formula; space group; system; functional; remark; result; experiment
NiCo3S4; Pmn21; -; r2SCAN+rVV10; -; formation energy per atom -0.4 eV atom⁻¹; -
Ba3YInSb4; P63/mmc; -; r2SCAN; -; formation energy per atom -0.9 eV atom⁻¹; -
BaHf5Sn3; Immm; -; r2SCAN; -; volume 25 Å³/atom; -
Co3O2(TeO3); P-1; -; r2SCAN+U+rVV10; -; "mass density 6.06 g/cm^3; formation energy with respect to competing phases 69 meV atom⁻¹"; -
Gd3In5O12; P-3m1; -; r2SCAN; -; calculated band gap E_g 1.6 eV; -
NiFe2O4; I212121; -; r2SCAN+U; -; "mass density 5.29 g/cm^3; formation energy with respect to competing phases 22 meV atom⁻¹"; NiFe2O4 (inverse spinel, Fd-3m): density = 5.33 g/cm³ (powder)
BiPO4; I41/a; -; HSE06; -; calculated band gap E_g 5.0 eV; BiPO4 (P21/c): band gap = 4.49 eV (powder, diffuse reflectance)
AgVO2(NO3); P21/m; -; r2SCAN+U+rVV10; the magnetic order is undecided; "highest magnetic moment on any atom 0.74 Bohr magnetons; magnetisation μ_0M 0.12 T; energy advantage of parallel spin alignment over the best alternative arrangement 0.0 meV per magnetic atom"; -
Cr2FeP3; P21/c; (11-1) surface; r2SCAN; -; E_surf 1.4 J/m²; -
La3Ru7; P63/mcm; -; r2SCAN; -; net magnetic moment μ 0.0 μ_B/atom; -
NbWMn4AlSi; R3m; -; r2SCAN+rVV10; -; net magnetic moment μ 0.2 μ_B/atom; -
CaSc2O4; Pnma; -; r2SCAN; -; formation energy per atom -3.7 eV atom⁻¹; -